According to PBE+D3, tetragonal CsPb2Br5 [I4/mcm] has a calculated smallest direct gap of 3.27 eV.
At the r2SCAN0 level, defect chalcopyrite HgIn2Te4 [I-4, tetragonal] shows a calculated smallest direct gap of 2.17 eV. As measured, it has a band gap of 0.86 eV.
According to HSEsol, tetragonal CsAuCl3 perovskite has a calculated smallest direct gap of 1.57 eV.
At the r2SCAN0 level, pretulite (ScPO4) shows a calculated smallest direct gap of 8.22 eV.
According to vdW-DF3-opt2, orthorhombic Ga2 Ge1 Na2 S6 [Fdd2, orthorhombic] has a calculated smallest direct gap of 2.51 eV. Experimentally, it has a band gap of 3.29 eV (orthorhombic).
According to r2SCAN0, monoclinic Au1 Cl4 Rb1 [C2/c, monoclinic] has a calculated smallest direct gap of 4.27 eV.
According to HSE06, corrected for spin-orbit coupling, chalcopyrite CuInTe2 has a calculated smallest direct gap of 0.78 eV. As measured, it has a band gap of 0.98 eV (chalcopyrite).
According to DD-r2SCANH with spin-orbit coupling, monoclinic Ge1 In2 Na2 S6 [Cc, monoclinic] (geometry from r2SCAN plus rVV10 nonlocal correlation) has a calculated smallest direct gap of 4.18 eV. When Ge1 In2 Na2 S6 (Cc) is measured, the band gap is 3.17 eV (powder, 298 K, UV-vis diffuse reflectance).
At the HSEsol level, orthorhombic ordered GaSn0.5Ge0.5S3 [Fdd2, orthorhombic] shows a calculated smallest direct gap of 2.13 eV.
According to PBE+D3, crednerite CuMnO2 has a calculated smallest direct gap of 0.78 eV.
At the r2SCANh level, CsTbCdSe3 [Cmcm] (on the r2SCAN+rVV10 structure) (remark: 4f levels left out) shows a calculated smallest direct gap of 3.24 eV. As measured, it has a band gap of 2.67 eV (single crystal, (010) face).
At the r2SCANh level, SrGa2S4 [Fddd] (on the r2SCAN structure) shows a calculated smallest direct gap of 3.94 eV.
At the G0W0 from r2SCAN, plus r2SCAN's shift by spin-orbit coupling level, orthorhombic perovskite LaGaO3 (structure from r2SCAN relaxation) shows a calculated smallest direct gap of 5.97 eV. Experiment gives LaGaO3 (Pnma) a band gap of 4.4 eV.
At the optB86b-vdW level, cubic B1 N1 [F-43m, cubic] shows a calculated smallest direct gap of 8.82 eV. In experiments on B1 N1 (hexagonal (h-B1 N1), P63/mmc), the smallest direct gap is 6.4 eV (film, 300 K, photocurrent spectroscopy).
According to r2SCAN0, chalcopyrite CuGaS2 (structure from r2SCAN relaxation) has a calculated smallest direct gap of 3.10 eV. Experiment gives it a band gap of 2.4 eV (chalcopyrite, direct).
According to HSE06 with spin-orbit coupling, TlSe-type TlInTe2 (geometry from r2SCAN plus rVV10 nonlocal correlation) has a calculated smallest direct gap of 0.87 eV.
According to HSE06+D3, antifluorite Mg2Ge [Fm-3m] has a calculated smallest direct gap of 2.05 eV. In the lab, Mg2Ge (Fm-3m) shows a smallest direct gap of 1.64 eV.
At the r2SCANh level, rock-salt CsF [Fm-3m] (on the r2SCAN structure) shows a calculated smallest direct gap of 7.16 eV.
At the CAM-B3LYP level, alpha-Zn3P2 (structure from r2SCAN relaxation) shows a calculated smallest direct gap of 3.48 eV. In experiments on Zn3P2 (P42/nmc), the band gap is 1.51 eV (300 K).
According to PBE+D3, sursassite Mn2Al3Si3O11(OH)3 (remark: D3 may have made this false) has a calculated smallest direct gap of 2.54 eV.
According to r2SCANh, α-SnSe [Pnma] (on the r2SCAN+rVV10 structure) has a calculated smallest direct gap of 1.52 eV. As measured, it has a smallest direct gap of 1.3 eV (bulk).
According to r2SCAN0, hexagonal Cl3 Zr1 [P6_3/mcm, hexagonal] has a calculated smallest direct gap of 2.40 eV.
According to G0W0 from r2SCAN, tetragonal SrWO4 (structure from r2SCAN relaxation) has a calculated smallest direct gap of 7.08 eV.
According to HSE06+D3, orthorhombic Na1 O3 Os1 [Pnma, orthorhombic] has a calculated smallest direct gap of 1.77 eV. When it is measured, the band gap is 0.1 eV (extrapolated to 0 K, by optical conductivity).
At the hybrid DFT (HSE06) level, alpha-SnS [Pnma] shows a calculated smallest direct gap of 1.69 eV. As measured, it has a smallest direct gap of 1.3 eV (orthorhombic, bulk).
According to r2SCANh, orthorhombic Ca1 N1 O2 Ta1 [Pmc2_1, orthorhombic] (structure from r2SCAN relaxation) has a calculated smallest direct gap of 2.69 eV. Experimentally, Ca1 N1 O2 Ta1 (Pnma) has an optical gap of 2.48 eV (powder, 298 K, approximate absorption onset, UV-Vis reflectance).
At the r2SCANh level, calcite-type VBO3 shows a calculated smallest direct gap of 1.96 eV.
According to RPBE, orthorhombic Cs1 Ge1 Se4 Sm1 [P2_12_12_1, orthorhombic] (remark: 4f levels left out) has a calculated smallest direct gap of 1.75 eV. In experiments on Cs1 Ge1 Se4 Sm1 (P212121), the band gap is 2.2 eV.
According to hybrid DFT (HSE06), tetragonal O1 Se1 Th1 [P4/nmm, tetragonal] has a calculated smallest direct gap of 1.54 eV. In the lab, it shows a band gap of 1.65 eV (single crystal, single-crystal optical absorption).
According to optB88-vdW, CsLaP4O12 [P21] has a calculated smallest direct gap of 5.23 eV.
According to r2SCAN with spin-orbit coupling, orthorhombic H3 K1 O6 Se2 [Pbcn, orthorhombic] (geometry from r2SCAN plus rVV10 nonlocal correlation) has a calculated smallest direct gap of 5.04 eV. Measurements on it find an optical gap of 4.88 eV (single crystal, 293 K, optical absorption edge).
At the B3LYP level, CTGS (Ca3Ga3TaSi2O14) shows a calculated smallest direct gap of 6.16 eV.